Calculations on NaFeNb₂O₆ in P4/mmm with DFT-PBE yield a density of states N(E) averaged over approximately EF ± 0.2 eV of 0.593 states/eV per atom, a spin polarization around the Fermi energy of -73.37 % and a max. atomic spin moment ms of 3.250 μ_B. With EAM (force field), we obtain for Mo₃Ag in P2/m (remark: without LO-TO splitting) a maximum zone-center phonon frequency (no LO-TO splitting) of 257 cm-1. With DFT-PBE, we obtain for Rb₂KVF₆ in Fm3̄m (uniaxially strained by -2.4% along [111]) a density of states N(E) averaged over approximately EF ± 0.2 eV of 0.751 states/eV per atom, a spin polarization around the Fermi energy of 100 %, a max. atomic spin moment ms of 1.831 μ_B, a strain energy Es of 0.733 meV/atom and a uniaxial stress (tension positive) of -0.675 GPa. Calculations on Na₂ZnO₂ in P2₁/c with DFT-PBE yield an average volume per atom of 13.6 Å3/atom. With DFT-r2SCAN, we obtain for HfZr4NbN6 in Cm (+3% biaxial strain in the (001) plane) an average volume per atom of 12.2 Å3/atom. With DFT-r2SCAN, we obtain for In₄P₂AsSb in P4̄m2 (at 8 GPa) a theoretical Eg of 0.68 eV. With DFT-PBEsol, we obtain for PbSnS2 in R-3m a wavenumber of the lowest-lying optical phonon at the Brillouin zone centre (negative if imaginary) of 47.44 cm-1. Calculations on Hf3TiNb2N6 in C2/m (-3% uniaxial strain along [001]) with DFT-PBE yield an average volume per atom of 10.9 Å3/atom. With PET-OMat-S (machine-learned potential), we obtain for Y₂Sc₂GaN₅ in Cm an average volume per atom of 12.7 Å3/atom. With DFT-PBEsol, we obtain for WNbCo6 in P-6m2 (remark: doubtful) an average volume per atom of 11.3 Å3/atom. Calculations on ScAlO₃ (scandium orthoaluminate) in R32 (uniaxially strained by +1.2% along [0001]) with DFT-PBE yield a mean transverse strain ε_trans of -0.272 %. Calculations on MoCo in P6̄m2 with PET-OMat-S (machine-learned potential) yield an average volume per atom of 13.2 Å3/atom. With DFT-r2SCAN, we obtain for PbSiGe2 in P3m1 (-0.75% uniaxial strain along [0001]) a mean transverse strain ε_trans of 0.139 %. Calculations on Li₅SbO₅ in C2/m with DFT-PBEsol yield a lattice parameter along the a axis of 9.676 Å, a unit cell dimension b of 4.029 Å, a c-axis lattice parameter of 5.805 Å, a mass per unit volume of 3.668 g/cm3, an avg. NN distance rNN of 1.969 Å and a β angle of the conventional unit cell of 108.9 °. Experimentally, it has a = 9.724, b = 3.984, c = 5.792 Å (powder neutron diffraction, on the paper's own axes). Calculations on KLaSnNbO6 in F-43m (at 2.5 GPa) with AM05 yield a density of states N(E) averaged over approximately EF ± 0.2 eV of 0.623 states/eV per atom. With DFT (LDA), we obtain for TaCu in R3̄m a density of states N(E) averaged over approximately EF ± 0.2 eV of 0.765 states/eV per atom and an avg. Fermi velocity vF of 5.200 10⁵ m/s.